crystal; space group; system; theory; remark; maximum zone-center phonon frequency (no LO-TO splitting) [cm-1]; experimental value
TlIrTe2; P-3m1; on the lattice of KIrTe2; HISS; without LO-TO splitting; 189; -
Zr2Cu2Si2AsP; P4mm; -; hybrid DFT (HSE06); without LO-TO splitting; 338; -
BaPtSe6; P-1; -; DFT-PBEsol; without LO-TO splitting; 240; -
In2AlAsSb2; P3m1; -; DFT (r2SCAN); without LO-TO splitting; 346; -
stannite Cu2ZnGeSe4; I-42m; +2% biaxial strain in the (001) plane, other dimensions held; DFT (r2SCAN); without LO-TO splitting; 250; -
InNbO4; P2/c; +3% shear strain between [100] and [010]; DFT (r2SCAN); without LO-TO splitting; 809; unstrained InNbO4 (P2/c): highest zone-centre phonon = 817 cm⁻¹ (powder, Raman spectroscopy)
Sr5In; R32; -; DFT-PBEsol; without LO-TO splitting; 126; -
VTiCN; R3m; at 2.5 GPa; hybrid DFT (HSE06); without LO-TO splitting; 745; -